DFT results

DFT (PBEsol) run on rhombohedral NaLi₂BiCl₆ (space group R3, no. 146) finished: theoretical lowest direct bandgap = 3.861 eV
DFT (r2SCAN) run on rhombohedral LaPtNiGa (space group R3m, no. 160) finished: DOS within ~0.2 eV of EF = 0.599 states/eV per atom, Fermi-surface average of vF = 4.771 10⁵ m/s, direction-averaged Drude plasma frequency = 5.080 eV, Drude plasma frequency for light polarized in the basal plane = 5.579 eV, c-axis Drude plasma frequency = 3.894 eV, product of resistivity and electron mean free path, averaged over directions = 11.35 10⁻¹⁶ Ω m²
DFT (PBEsol) run on rhombohedral HgInSbSe (space group R3m, no. 160) finished: incompressibility = 44 GPa
LC-ωPBE run on clinosafflorite (CoAs₂), +1% uniaxial strain along [010], other dimensions held finished: theoretical lowest direct bandgap = 3.856 eV; vs measured: unstrained CoAs2 (P21/c): band gap = 0.35 eV (thermal gap, approximate)
DFT (r2SCAN) run on SrCo3Al2 (space group P6/mmm) finished: volume = 16.4 Å^3/atom
hybrid DFT (HSE06) run on tetragonal Sc₂ZrGaO (space group P4/mmm, no. 123) finished: theoretical bandgap energy = 0.00 eV
DFT (r2SCAN) run on cubic Cs₂HgGeCl₆ (space group Fm-3m, no. 225) finished: theoretical bandgap energy = 0.75 eV
PET-OMAD-S (machine-learned potential) run on rhombohedral Pt₃Ag₅ (space group R-3m, no. 166) finished: C44 = 37.17 GPa, polycrystalline Poisson's ratio ν (Hill average) = 0.356, polycrystalline longitudinal sound velocity = 3.998 km/s, S-wave velocity of the polycrystalline material = 1.892 km/s, ΘD (elastic) = 252.5 K
r2SCAN+rVV10 run on rhombohedral Ca₂LaTaO₆ (space group R-3, no. 148), +1.6% biaxial strain in the (0001) plane finished: theoretical bandgap energy = 4.01 eV
rVV10 run on hexagonal HfTe₂ (space group P6₃mc, no. 186) finished: lowest ω_opt(Γ) (< 0 if imaginary) = 16.52 cm⁻¹
DFT (PBEsol) run on monoclinic ordered Hg₀.₇₅Zn₀.₂₅Se₀.₇₅Te₀.₂₅ (space group Pm, no. 6) finished: volume = 28.5 Å^3/atom
DFT (r2SCAN) run on monoclinic YN₂ (space group C2/c, no. 15) finished: DOS within ~0.2 eV of EF = 0.481 states/eV per atom, direction-averaged Drude plasma frequency = 4.554 eV, product of resistivity and electron mean free path, averaged over directions = 11.63 10⁻¹⁶ Ω m²
DFT (r2SCAN) run on cubic BaSrPdAg (space group F-43m, no. 216) finished: λ = 0.399, electron mean free path λ (300 K) = 6.843 nm
DFT (PBEsol) run on rhombohedral YAl₂Ga₂N₅ (space group R3m, no. 160), on the lattice of ScAl2Ga2N5 (remark: without LO-TO splitting) finished: highest phonon wavenumber at q = 0 (without LO–TO splitting) = 817 cm⁻¹
DFT-LDA run on RuIrAu2 (space group I-4m2) finished: C13 = 233.3 GPa, C33 = 358.7 GPa, C44 = 78.44 GPa, polycrystalline Poisson's ratio ν (Hill average) = 0.386, polycrystalline longitudinal sound velocity = 4.359 km/s, S-wave velocity of the polycrystalline material = 1.876 km/s
MACE-MPA-0 (machine-learned potential) run on tetragonal CsInTe₂ (space group I-4m2, no. 119) (remark: without LO-TO splitting) finished: highest phonon wavenumber at q = 0 (without LO–TO splitting) = 145 cm⁻¹
HSEsol run on tetragonal Rb₂TlPO₄ (space group I-42m, no. 121) finished: theoretical bandgap energy = 4.53 eV
DFT (PBEsol) run on tetragonal Cu₂In (space group I4/mmm, no. 139) finished: ρ0λ within the basal plane = 8.537 10⁻¹⁶ Ω m², ρλ along the c-axis = 13.13 10⁻¹⁶ Ω m²
DFT-LDA run on NaInHfF6 (space group P312) (remark: doubtful: it relaxed to a cell whose proportions differ from the given one's by over 8%) finished: hole effective mass (harmonic mean over directions) = 1.732 m0
PBEsol+DMFT run on tetragonal FeTaO₄ (space group I-4m2, no. 119), -2.4% biaxial strain in the (001) plane finished: theoretical bandgap energy = 1.40 eV
hybrid DFT (HSE06) run on tetragonal KZn₂GaSe₄ (space group I-4, no. 82) finished: volume = 27.1 Å^3/atom
r2SCAN+rVV10 run on InVO₄-III (remark: doubtful: it includes the strain energy of another functional's geometry) finished: formation energy per atom = -2.31 eV atom⁻¹
PET-OMAD-S (machine-learned potential) run on monoclinic ordered Ba₀.₂₅Ca₀.₇₅ZnGe (space group C2/m, no. 12), -2.4% uniaxial strain along [001] finished: volume = 22.2 Å^3/atom
TASK run on CsK2Nb3O9 (space group P3m1) finished: theoretical bandgap energy = 3.48 eV
PET-OMAD-S (machine-learned potential) run on orthorhombic Nb₄Pt (space group Fmmm, no. 69) finished: formation energy per atom = -0.21 eV atom⁻¹
DFT-LDA run on cubic CoCu₄Sn (space group F-43m, no. 216) (remark: not the ground state; doubtful) finished: net spin moment = 0.21 μB/atom
PET-MAD-S 1.6 (machine-learned potential) run on rhombohedral TaMo₂N₃ (space group R32, no. 155) finished: G_VRH = 118.4 GPa, Young's modulus E in the Hill approximation = 304.6 GPa, highest zone-center phonon frequency of the computed cell = 478.2 cm⁻¹, formation energy referenced to the P-6m2 phases of MoN and TaN = 5.821 meV atom⁻¹, polycrystalline Poisson's ratio ν (Hill average) = 0.286, polycrystalline longitudinal sound velocity = 5.963 km/s
DFT (PBEsol) run on trigonal Co₂Zn₂Ge (space group P-3m1, no. 164) finished: lowest ω_opt(Γ) (< 0 if imaginary) = 119.1 cm⁻¹, basal-plane ρe-ph at 300 K = 11.66 μΩ cm, phonon resistivity ρph parallel to c at T = 300 K = 27.31 μΩ cm, λ = 0.216, electron mean free path λ (300 K) = 8.619 nm
DFT (r2SCAN) run on rhombohedral CaGeTe₂ (space group R-3m, no. 166) finished: hole effective mass (harmonic mean over directions) = 0.647 m0
DD-r2SCANH run on LuVO4 (space group I41/a), on the lattice of ScVO4 finished: theoretical bandgap energy = 4.78 eV; vs measured: unstrained LuVO4 (I41/amd): band gap = 3.76 eV (optical absorption)
MS1 run on cubic W₃Co (space group Pm-3n, no. 223) finished: net spin moment = 0.48 μB/atom
DFT (r2SCAN) run on orthorhombic HfWGa (space group Imma, no. 74) finished: formation energy per atom = -0.27 eV atom⁻¹